We ran GW (G0W0 from PBEsol) on CuPt-ordered InAlP2 (space group R3m) and found that its computed band gap is 1.96 eV. Experiment gives Al0.5In0.5P (alloy, F-43m) a smallest direct gap of 2.69 eV (film, 5 K). We ran GLLB-SC on ordered Cd0.75Zn0.25Te (space group Cm, No. 8) and found that its computed band gap is 1.30 eV. When ordered Sn0.5Ge0.125Si0.375 (space group Pmm2, No. 25) is calculated with DFT (r2SCAN), the computed band gap is 0.00 eV. We ran DFT (PBEsol) on GeSi2O6 (space group C222, No. 21) (+3.6% biaxial strain in the (100) plane, other dimensions held) and found that its computed band gap is 3.95 eV.